monoclinic Ru2SiGe (P2_1, No. 4)
functional: HISS
computed E_gap: 0.86 eV
expt.: RuSi0.5Ge0.5 (alloy, P213): band gap 0.2 eV (electrical transport)

monoclinic Hf2InTe4 (P2/m, No. 10)
functional: r²SCAN
atomic volume: 33.9 Å3/atom

tetragonal MgTaCoAu (P4mm, No. 99)
functional: LDA
remark: doubtful: it includes the strain energy of another functional's geometry
ΔHf: -0.21 eV atom⁻¹

orthorhombic Sc3BiO7 (Cmcm, No. 63)
functional: SevenNet-0 (machine-learned potential)
ΔHf: -2.59 eV atom⁻¹

monoclinic Sc3Te4 (C2/m, No. 12)
functional: PBEsol
mean density of states in a window of roughly ±0.2 eV centred on EF: 0.509 states/eV per atom

orthorhombic BeSe2 (Pnnm, No. 58)
functional: PBEsol
Hill shear modulus: 43.14 GPa
VRH-averaged elastic modulus E: 109.0 GPa
Poisson's ratio (Hill): 0.263
longitudinal acoustic velocity (polycrystalline average): 5.004 km s⁻¹
vt (polycrystal): 2.838 km s⁻¹
Debye temperature ΘD from the average sound velocity: 363.6 K

cubic MnPdNi4 (F-43m, No. 216), moments at tetrahedral angles
functional: HSE06
computed E_gap: 0.00 eV

Ti5SnGa2O2 (Amm2)
functional: vdW-DF-cx
computed E_gap: 0.00 eV

monoclinic PtSn3S6Se2 (C2, No. 5)
functional: SevenNet-l3i5 (machine-learned potential)
Hill shear modulus: 17.71 GPa
VRH-averaged elastic modulus E: 45.34 GPa
Poisson's ratio (Hill): 0.281
longitudinal acoustic velocity (polycrystalline average): 3.353 km s⁻¹
vt (polycrystal): 1.852 km s⁻¹
Debye temperature ΘD from the average sound velocity: 212.5 K

orthorhombic Ga2STe2 (Imm2, No. 44)
functional: PET-OMat-S (machine-learned potential)
bulk modulus: 21 GPa

cubic Cr6InSi (Pm-3, No. 200)
functional: PET-OMat-S (machine-learned potential)
longitudinal acoustic velocity (polycrystalline average): 6.383 km s⁻¹
vt (polycrystal): 3.484 km s⁻¹
Debye temperature ΘD from the average sound velocity: 495.4 K

hexagonal SrNiO3, under uniaxial strain of +3% in the [1-100] direction, other dimensions fixed
functional: r²SCAN
remark: doubtful
harmonic mean of the directional hole effective masses: 3.893 m₀